{"compound": "ordered W0.25Mo0.75Se2", "space_group": "P-6m2", "method": "HSE06+D3(BJ)", "calculated energy band gap [eV]": 1.36}
{"compound": "Cd5ZnS3Se3", "space_group": "P3m1", "method": "Stillinger-Weber (force field)", "softest optical mode frequency at q = 0 (negative if unstable) [1/cm]": 39.01}
{"compound": "ordered Sb2S0.5Se2.5", "space_group": "C2/m", "system": "-3.6% biaxial strain in the (001) plane", "method": "MS1", "N(E) within ~0.2 eV of EF [states/eV per atom]": 0.225}
{"compound": "Ge2Bi2S5", "space_group": "Cm", "method": "BLYP", "calculated energy band gap [eV]": 0.71}
{"compound": "Pd2Ga3", "space_group": "P63/mmc", "method": "PBEsol", "formation energy per atom [eV per atom]": -0.45}
{"compound": "Fe3Co4Si", "space_group": "I4/mmm", "method": "LDA", "N(E) within ~0.2 eV of EF [states/eV per atom]": 0.882, "electron spin polarization in an energy window around EF [%]": -53.03, "maximum atom-resolved spin moment [Bohr magnetons]": 2.671}
{"compound": "HfZrTaS6", "system": "2D slab, +1.2% biaxial strain in its plane", "method": "r2SCAN", "mean NN distance [angstrom]": 2.508, "distance between the outermost atomic planes [angstrom]": 2.931, "smallest first-neighbour distance of zirconium [angstrom]": 2.558, "longest Zr–X distance (X = first-shell neighbor) [angstrom]": 2.592}
{"compound": "ZnAl2SnO6", "space_group": "R3", "system": "R3 order with 77% unlike pairs", "method": "r2SCAN", "formation energy per atom [eV per atom]": -2.52}
{"compound": "Pd2Ge", "space_group": "P63/mmc", "method": "r2SCAN", "V/N [Å³ per atom]": 15.0}
{"compound": "ordered Hf0.2Zr0.8Zn", "space_group": "P4/mmm", "system": "-0.8% uniaxial strain along [100]", "method": "PET-OMat-S (machine-learned potential)", "V/N [Å³ per atom]": 18.5}
{"compound": "Hg3Zn3Se4Te2", "space_group": "P3m1", "system": "-4.5% uniaxial strain along [0001], other dimensions held", "method": "r2SCAN", "calculated lowest direct band-gap energy E_dir [eV]": 0.196}
{"compound": "MnFe3B4", "space_group": "Pmm2", "method": "PBEsol", "remark": "without LO-TO splitting", "highest Γ-point phonon frequency [1/cm]": 762}
{"compound": "CuInBr4", "space_group": "I-4", "method": "r2SCAN", "remark": "doubtful: two programs disagree under PBEsol", "V/N [Å³ per atom]": 31.7}
{"compound": "Be3Hg2Zn3S8", "space_group": "P3m1", "method": "BEEF-vdW", "calculated lowest direct band-gap energy E_dir [eV]": 1.260}
{"compound": "alpha-bismuth ferrite", "method": "r2SCAN", "V/N [Å³ per atom]": 12.4, "experiment": "volume 12.47 Å³/atom (295 K, diffraction)"}
{"compound": "RuMn", "space_group": "P4/mmm", "method": "PBEsol", "a [angstrom]": 2.608, "lattice parameter c [angstrom]": 3.592, "ρ_calc [g/cm³]": 10.60, "mean NN distance [angstrom]": 2.574}